## Ba4Bi2S (C2/m), (110) surface, 8.9 Å film
HISS+SOC results
calculated Eg^dir: 0.888 eV

## orthorhombic HgINO3 (Pnma, orthorhombic), two-dimensional structure, 1 layer
HSE06+D3 results
calculated Eg^dir: 4.111 eV

## orthorhombic copper germanium sulfide (Cu2GeS3) (Imm2, orthorhombic)
hybrid DFT (HSE06) results
remark: doubtful
calculated Eg^dir: 0.646 eV
measured: Cu2GeS3 (Cc): band gap = 1.65 eV (powder, 295 K, quantum-efficiency edge)

## monoclinic AlGaSe3 (C2/m, monoclinic)
HSE06+D3(BJ) results
calculated Eg^dir: 2.417 eV
harmonic mean of the directional hole effective masses: 1.095 mₑ